Benchmark for Tm2MoO6 (C2/c)

Volume
- expt.: 12.45 Å³/atom (diffraction)
- calculated, hybrid DFT (HSE06): 12.22 Å³/atom
- calculated, DFT (r2SCAN): 12.17 Å³/atom